Computed values

| Compound | Symmetry | Case | Method | Result | lab value |
|---|---|---|---|---|---|
| SnSi3 | P3m1 | - | PBE0 | calculated bandgap energy 1.3 eV | - |
| antiperovskite Ca3NBi | - | - | HSE06@PBE | calculated smallest direct gap 1.250 eV | - |
| cubic potassium tantalum oxide | - | biaxially strained by -3.6% in the (001) plane | PBE | V/N 12 Å^3/atom | unstrained KTaO3 (Pm-3m): volume 12.69 Å³/atom (298 K, diffraction) |
| fluorite-type lanthanum dihydride | Fm-3m | biaxially strained by -0.5% in the (001) plane | r2SCAN | ρ(300 K) 21 μΩ-cm | unstrained LaH2 (Fm-3m): resistivity 30 μΩ cm (295 K) |